Computed values

1. tetragonal Ba5Au2Ga (space group I4/mcm, No. 140), neutral barium vacancy (VBa) (8-fold site), 32-site supercell, all Δμ = 0 relative to the elemental phases: r²SCAN+D4+SOC (remark: doubtful: it includes the strain energy of another functional's geometry) ΔEf 1.1 eV
2. IrNi4, thin film exposing the (100) face, t_film ≈ 8 Å, surface ∥ parent {310}_cubic, outermost Ni → Cu: DFT-PBEsol DOS near EF (about ±0.2 eV) 1.562 states/eV per atom, degree of spin polarisation around EF -18.20 %, max. atomic spin moment ms 0.620 μB
3. trigonal GaAl2N3 (10-10) (space group P31m, No. 157), 9.4 Å thick: DFT-PBEsol calculated minimum direct energy gap 2.583 eV [experiment: GaAl2N3 (alloy, P63mc): band gap 4.87 eV (film, optical transmittance and reflectance)]
4. orthorhombic TaNbWSi6 (space group Fmm2, No. 42), neutral silicon vacancy (VSi) (next to 3 Nb, 5 Si, 1 Ta and 1 W), periodic cell with 27 atoms: DFT-r2SCAN average displacement of first-nearest-neighbor atoms away from the defect site 0.020 Å, displacement d_max of the most displaced host atom 0.078 Å
5. InGa3Al2P6 (space group C2): DFT-PBEsol atomic volume 21 Å³ per atom
6. rhombohedral Ba2Mg3Al (space group R-3m, No. 166): HSE03 DOS near EF (about ±0.4 eV) 0.710 states/eV per atom
7. tetragonal LaIrGeN (100) (space group P4/nmm, No. 129), 10.1 Å thick: DFT-r2SCAN avg. NN distance rNN 2.136 Å, slab thickness between the outermost nuclei 8.632 Å, smallest interatomic separation 1.895 Å
8. Pd2AuBi (space group Fm-3m), (110) surface, 7.0 Å film: DFT-HSE06 work function φ 4.6 eV